Simulation summary

LDA run on ordered Si₂.₅Ge₀.₅C₂ (R3m, No. 160) finished: V/N = 11.9 Å^3/atom
GGA-PBE run on Co₄CdMgO₆ (P3m1, No. 156), +0.75% biaxial strain in the (0001) plane finished: V/N = 12.7 Å^3/atom
GGA-PBEsol run on MgSiSb2 (Pna21) finished: V/N = 30.1 Å^3/atom
GGA-PBEsol run on ordered Ga₀.₂₅Al₀.₇₅P (Cm, No. 8) finished: V/N = 20.4 Å^3/atom
PET-OMat-S (machine-learned potential) run on ZrHfN (Cmmm, No. 65), +1% uniaxial strain along [010] finished: V/N = 15.9 Å^3/atom
EAM (force field) run on Co₆TaTi (P4/mmm, No. 123), +3.6% uniaxial strain along [100] finished: V/N = 12.6 Å^3/atom
RPBE run on ordered KCl₀.₅Br₀.₅ (P4/mmm, No. 123), at 3 GPa finished: V/N = 32.6 Å^3/atom
PET-OMat-S (machine-learned potential) run on chalcopyrite silver selenogallate (I4̄2d, No. 122) finished: V/N = 25.8 Å^3/atom; vs experiment: volume = 24.26 Å³/atom (diffraction)